First-principles data

According to r2SCAN, HgSe2Zn in P3m1 (ordered P3m1 structure with 38% unlike-atom pairs) has an energy relative to the P3m1 ordering with 25% unlike pairs of 0.301 meV/atom. According to PET-OMAD-S+D3(BJ) (machine-learned potential), InS3Sb3Se3 in R3m has a shear modulus (VRH average) of 21.46 GPa, a VRH-averaged elastic modulus E of 55.92 GPa, a c11 of 82.89 GPa, a c12 of 35.94 GPa, a c13 of 34.03 GPa and a c33 of 58.57 GPa. According to PBE0@PBE, Ag2Se in Pn-3m (external pressure of 0.5 GPa) has a computed bandgap of 3.36 eV. Experimentally, Ag2Se (orthorhombic, P212121) at ambient pressure has a band gap of 0.15 eV. According to PET-OMat-S+D3(BJ) (machine-learned potential), GeSi5N8 in Pm (+4.5% shear strain between [010] and [001]) has an energy relative to the unstrained structure of 6.094 meV/atom and a shear component of the stress tensor of 4.099 GPa. At the GW (G₀W₀@PBEsol) level, Sc2Te2ClI in P3m1 shows a computed smallest valence-to-conduction band gap at the same k-point of 2.589 eV. At the GFN1-xTB (tight binding) level, GaIn2P3 in P3m1 shows a bulk modulus K of 70 GPa. At the r2SCAN level, antifluorite Mg2Sn in Fm-3m (external pressure of 2 GPa) shows a V/N of 24.6 Å³/atom. Experiment gives Mg2Sn (Fm-3m) at ambient pressure a volume of 25.80 Å³/atom (diffraction). According to PET-OMat-S (machine-learned potential), Co7Cu3 in Amm2 (under uniaxial strain of -1% in the [010] direction) has a V/N of 11.1 Å³/atom.